Task: estimate the PBEsol result for the (1-11) CoNi7Si8 surface [P-1] (NSP calculation).
Answer: surface energy 2.1 J/m2

Q: What does r2SCAN give for PdCu5Ga2 [Pbam]?
A: The bulk modulus is 155 GPa.

Task: estimate the r2SCAN result for Ti2CN [R-3m].
Answer: shear modulus 208 GPa and Young's modulus 501 GPa
Experimentally, Ti2CN (alloy, Fm-3m) has a Young's modulus of 430 GPa (sound velocity).

Q: What does r²SCAN+U give for double perovskite LiLa2MoO6?
A: The calculated least direct gap is 1.33 eV and the calculated band gap with spin-orbit coupling is 1.30 eV.